DFT results

## Ge$_2$TeSe in R3m
PET-OMat-S (machine-learned potential) results
K$_0$: 32 GPa
measured: Ge2TeSe (alloy, R3m): bulk modulus 43 GPa (synchrotron powder XRD in a diamond anvil cell)

## TaMoC2 in P-6m2
MACE-MPA-0 (machine-learned potential) results
K$_0$: 361 GPa

## L12 AgPd$_3$
MACE-MPA-0 (machine-learned potential) results
K$_0$: 128 GPa

## indium antimonide
PET-OMat-S (machine-learned potential) results
K$_0$: 38 GPa
measured: bulk modulus 48.31 GPa

## Ga$_{10}$Sb$_7$PAs$_2$ in Pm
PET-MAD-S 1.6 (machine-learned potential) results
K$_0$: 54 GPa

## NbSiC2 in P63mc
DFT (LDA) results
K$_0$: 212 GPa

## Nb6PtAu in Pm-3
PET-OMAD-S (machine-learned potential) results
K$_0$: 188 GPa

## Cd$_2$SO in P4/mmm
DFT (LDA) results
K$_0$: 116 GPa

## SnSi$_5$Ge$_5$C in Pm
PET-MAD-S 1.6 (machine-learned potential) results
K$_0$: 81 GPa

## CsLaNF in R3m
RPBE results
K$_0$: 45 GPa

## AlGa$_2$P$_2$As in Imm2
GFN1-xTB (tight binding) results
K$_0$: 62 GPa

## CoNiGeSi in P2$_1$
MACE-MPA-0 (machine-learned potential) results
K$_0$: 184 GPa

## Ta3NbP4 in C2
PET-MAD-S 1.6+D3(BJ) (machine-learned potential) results
K$_0$: 174 GPa

## TaNbC$_2$ in P4/mmm
PET-OMAD-S (machine-learned potential) results
K$_0$: 290 GPa

## TiNbN2 in Pmm2
DFT (PBE) results
K$_0$: 278 GPa

## CsRbAgInBr$_6$ in F$\bar{4}$3m
MACE-MPA-0 (machine-learned potential) results
remark: doubtful: the cell is unstable against strain in DFT
K$_0$: 21 GPa